DFT-PBE gives Ga3PAs2 (P3m1) (P3m1 order with 17% unlike pairs) a volume of 22.7 Å³/atom.
PET-OMat-S (machine-learned potential) gives PbSi7C8 (P3m1) (remark: without LO-TO splitting) a highest zone-center phonon frequency of 897 cm-1.
DFT-r2SCAN gives WMn2Sn (Fm-3m) (remark: doubtful) a density of states within about 0.2 eV of the Fermi level of 0.202 states/eV per atom.
BLYP+D3 predicts that CdMgCl4 (C2/m) has a bulk modulus of 35 GPa.
PBE0@PBE gives LiNbO3 (Cmcm) a theoretical band gap of 6.03 eV. In experiments on LiNbO3 (R3c), the band gap is 4.0 eV (approximate).
DFT-PBEsol predicts that 18R-ZnS (+0.5% uniaxial strain along [0001]) has a lattice constant a of 3.783 Å, a lattice constant c of 56.04 Å, a density of 4.194 g/cm³, a mean distance to the nearest neighbour of 2.321 Å, a shortest distance from Zn to its first shell of neighbours of 2.321 Å and a longest distance from Zn to its first shell of neighbours of 2.329 Å. In experiments on unstrained ZnS (15R, R3m), a = 3.822, c = 46.79 Å (hexagonal axes). In experiments on unstrained ZnS (wurtzite, P63mc), the density is 4.03 g/cm³.
PBE+D3(BJ) gives In5Ga3Te3Se5 (Cm) (-2% uniaxial strain along [010]) an energy relative to the unstrained cell of 2.264 meV/atom and a uniaxial stress, positive in tension of -1.207 GPa.
rigid-ion Morse (force field) gives MgZnSiO4 (Imma) (-1.6% biaxial strain in the (001) plane) a volume of 9.8 Å³/atom.
GFN1-xTB (tight binding) gives GaAlAs2 (P-4m2) (-4.5% biaxial strain in the (001) plane) an energy relative to the unstrained cell of 26.65 meV/atom and a mean in-plane stress, positive in tension of -4.470 GPa.
DFT-r2SCAN predicts that Ag3AsO4 (P-43n) (on the lattice of Ag3PO4) has a theoretical band gap of 0.00 eV. In the lab, unstrained Ag3AsO4 (P-43n) shows a band gap of 1.55 eV (powder, diffuse reflectance).
PBE+D3(BJ) gives HfVPtTe6 (P3m1) (-0.75% biaxial strain in the (0001) plane) a volume of 25.8 Å³/atom.
GW (G0W0@PBE) predicts that Y2InN3 (P-3m1) (on the lattice of Sc2InN3) has a theoretical band gap of 1.72 eV.